[EAM (force field)] MoW5 (space group Cmmm), (010) surface, 6.7 Å film: γ_surf = 2.62 J/m2
[PBEsol] NbO2 (space group I41/a), Ta-for-Nb substitution (TaNb), 1-in-8 replacement: substitution energy = -0.16 eV
[PBE] Nb2S3Se (space group P3m1) (remark: doubtful): N(E) within ~0.4 eV of E_F = 0.680 states/eV per atom
[PET-OMat-S (machine-learned potential)] w-BN (space group P63mc), (10-10) surface, 6.6 Å film: γ_surf = -0.58 J/m2
[HSE06@PBE] Zn3SSeTe (space group Cm), (010) facet, film 4.1 angstroms in thickness: IP = 6.45 eV
[r²SCAN] Al4P3Sb (space group R3m), (11-20) facet, film 6.0 angstroms in thickness: electron affinity (EA) = 5.18 eV
[r²SCAN] W3MoSi8 (space group Cmmm), (010) facet, film 3.9 angstroms in thickness: γ_surf = 2.56 J/m2
[PET-OMAD-S (machine-learned potential)] 2H-GaSb, (10-10) facet, film 7.5 angstroms in thickness: γ_surf = 0.45 J/m2
[r²SCAN+rVV10] SnSb2Te4 (space group R-3m), neutral Te-on-Sn antisite, 28-atom cell: calculated electronic gap between occupied and empty levels = 0.000 eV
[LDA] TlI (space group Cmcm), sheet, 3 layers: electron affinity (EA) = 3.32 eV; vs measured: TlI (Cmcm): electron affinity = 3 eV
[PBEsol] FeGa3 (space group P42/mnm): V/N = 15.6 Å³/atom; vs measured: volume = 16.07 Å³/atom (diffraction)
[RPBE] Zr3Si3N8 (space group R3), neutral Zr vacancy (VZr), 28-atom supercell, elemental reference states (remark: doubtful: it includes the strain energy of another functional's geometry): formation enthalpy = 10.08 eV